Calculated properties

1. LiAg4Br5 (I4/m): r2SCANh computed band gap Eg 2.33 eV
2. SeO2 (P42/mbc), -1% biaxial strain in the (001) plane: HSE06+D3(BJ) volume 14.1 A^3/atom; vs lab value: unstrained SeO2 (P42/mbc): volume 14.65 Å³/atom (173 K, diffraction)